Computed values

According to r²SCAN, PbLa2SnO6 (R3) has a lattice parameter along the a axis of 6.020 Å, a c lattice constant of 15.51 Å, a D_calc of 7.159 g cm⁻³ and an average nearest-neighbor distance of 2.181 Å. At the r²SCAN level, In₄NAs₃ (Cm, monoclinic) shows a lattice parameter along the a axis of 13.67 Å, a lattice constant b of 4.116 Å, a c lattice constant of 7.149 Å, a D_calc of 5.864 g cm⁻³, an average nearest-neighbor distance of 2.406 Å and a lattice parameter β (conventional cell) of 100.6 deg. At the HSE06 level, ordered Mg₀.₂₅Hg₀.₂₅Zn₀.₂₅Cd₀.₂₅Te (Cm, monoclinic) ((010) biaxial strain, ε = -1%) shows a lattice parameter along the a axis of 16.68 Å, a lattice constant b of 4.585 Å, a c lattice constant of 7.805 Å, a D_calc of 5.746 g cm⁻³, an average nearest-neighbor distance of 2.736 Å and a smallest first-neighbour distance of cadmium of 2.805 Å. Measurements on unstrained CdIn2O4 (spinel, Fd-3m) find a = 9.167 Å and a density of 6.92 g/cm³ (powder). At the HSE06 level, spinel cadmium indate (Fd3̄m, cubic) ((111) biaxial strain, ε = -1.2%) shows a lattice parameter along the a axis of 9.149 Å, a D_calc of 7.047 g cm⁻³, an average nearest-neighbor distance of 2.174 Å, a smallest first-neighbour distance of cadmium of 2.185 Å, a maximum first-shell Cd–neighbour separation r_max of 2.197 Å and an out-of-plane strain normal to (111) of 1.033 %. According to r²SCAN, AlIn3P3Sb (Pm) has a lattice parameter along the a axis of 5.945 Å, a lattice constant b of 4.197 Å, a c lattice constant of 8.458 Å, a D_calc of 4.612 g cm⁻³, an average nearest-neighbor distance of 2.508 Å and a lattice parameter β (conventional cell) of 90.29 deg. In experiments on unstrained TaCr2 (Fd-3m), a = 6.985 Å. In experiments on unstrained TaCr2 (phase not stated), the density is 11.23 g/cm³ (X-ray density). At the r²SCAN level, C15 TaCr₂ (ε_[111] = +2%, uniaxial) shows a lattice parameter along the a axis of 6.910 Å, a D_calc of 11.48 g cm⁻³, an average nearest-neighbor distance of 2.569 Å, a smallest first-neighbour distance of tantalum of 2.842 Å, a maximum first-shell Ta–neighbour separation r_max of 3.037 Å and a mean lateral strain ε_lat of -0.648 %. According to r²SCAN, ordered BeCd₀.₅Zn₀.₅Te₂ (P3m1, trigonal) has a lattice parameter along the a axis of 4.210 Å, a c lattice constant of 14.13 Å, a D_calc of 5.407 g cm⁻³ and an average nearest-neighbor distance of 2.545 Å. At the r²SCAN level, CaGa₃Al (I4mm, tetragonal) (pressurized to 2 GPa) shows a lattice parameter along the a axis of 4.295 Å, a c lattice constant of 10.62 Å, a D_calc of 4.683 g cm⁻³ and an average nearest-neighbor distance of 2.660 Å. According to r²SCAN, Zn3STe2 (P63mc) has a lattice parameter along the a axis of 4.156 Å, a c lattice constant of 20.46 Å, a D_calc of 5.245 g cm⁻³ and an average nearest-neighbor distance of 2.489 Å. According to r²SCAN, Mg₃Te₂S (Cc, monoclinic) (pressurized to 1 GPa) has a lattice parameter along the a axis of 7.520 Å, a lattice constant b of 13.06 Å, a c lattice constant of 7.485 Å, a D_calc of 3.444 g cm⁻³, an average nearest-neighbor distance of 2.560 Å and a smallest first-neighbour distance of tellurium of 2.758 Å. According to GGA-PBEsol, ordered Sc₀.₂₅In₀.₅Al₀.₂₅N (R3m, rhombohedral) has a lattice parameter along the a axis of 3.159 Å, a c lattice constant of 30.88 Å, a D_calc of 6.675 g cm⁻³ and an average nearest-neighbor distance of 2.208 Å. According to r²SCAN, AgCu₄In (F4̄3m, cubic) has a lattice parameter along the a axis of 6.967 Å, a D_calc of 9.366 g cm⁻³ and an average nearest-neighbor distance of 2.603 Å.